Formula & Space group & Case & Method & Calculated electronic band gap [eV] & observed \\
\hline
C$_{12}$H$_{14}$Cl$_{2}$N$_{2}$O$_{8}$ & P$\bar{1}$ & pressure: 4.5 GPa & HSE06+D3 & 4.70 & - \\
Cd$_{2}$TaN$_{3}$ & C2/m & uniaxially strained by +2.4% along [100], zero transverse strain & DFT-PBEsol & 1.09 & - \\
HfAl$_{2}$F$_{8}$ & C2/m & ε$_{biax}$ = +1% in the (010) plane & evGW@r2SCAN & 7.60 & - \\
CF$_{2}$OS & P2$_{1}$/c & ε$_{biax}$ = -0.75% in the (010) plane & r2SCANh & 4.66 & - \\
Au$_{3}$In$_{2}$ & P$\bar{3}$m1 & - & SG4 & 0.00 & - \\
SnNi$_{4}$S$_{4}$ & I$\bar{4}$2m & - & PBEsol+DMFT & 0.00 & - \\
MgB4 & Pnma & +1.2% biaxial strain in the (100) plane & M06-HF & 4.00 & - \\
Sc$_{4}$BiSe$_{3}$ & Pmmm & -1.2% strain applied along the [010] axis & DFT-r2SCAN & 0.00 & - \\
AuRh$_{7}$ & Fm$\bar{3}$m & -1.2% strain applied along the [110] axis & DFT-HSE06 & 0.00 & - \\
CaZrTi$_{2}$O$_{7}$ & C2 & - & B1WC & 5.26 & - \\
Zn$_{2}$OCl$_{2}$ & Fddd & - & DFT-HSE06 & 3.91 & - \\
MgPb$_{2}$SnTe$_{4}$ & P2/m & - & optB88-vdW & 0.15 & - \\
Al$_{2}$GeSe & I$\bar{4}$2d & ε$_{biax}$ = -1.6% in the (001) plane & DD-r2SCANH & 1.80 & - \\
Ba2YAuO6 & P4/mmm & P4/mmm order with 67% unlike pairs & DFT-HSE06 & 0.00 & - \\
TeSe$_{3}$O & P1 & +1.5% strain applied along the [010] axis & DFT-HSE06 & 1.78 & - \\
MoSeTe & Pm & -1.5% biaxial strain in the (001) plane, other dimensions held & optB88-vdW & 0.00 & - \\
ZrGaAl2 & I4/mmm & - & DFT-PBEsol & 0.00 & - \\
rhombohedral indium gallium aluminum nitride InGaAl5N7 & R3m & - & DFT-HSE06 & 2.60 & - \\
Sb$_{2}$Se$_{2}$Te & R3m & +3.6% [11$\bar{2}$0]/[0001] shear strain & DFT (LDA) & 0.35 & - \\
K2Te5 & C2/m & - & DFT-HSE06 & 0.81 & - \\
Fe$_{3}$Pt & Immm & - & DFT-PBEsol & 0.00 & - \\
Pb$_{3}$SSe$_{2}$ & C2/c & - & HSE12s & 0.76 & - \\
C$_{4}$H$_{5}$BrClN$_{3}$ & P$\bar{1}$ & - & DD-r2SCANH & 4.99 & - \\
bismuth disulfide & C2/m & - & PBEsol+D3 & 1.09 & BiS2 (monoclinic high-pressure phase, C2/m): band gap 1.1 eV (powder, UV-Vis-NIR spectroscopy) \\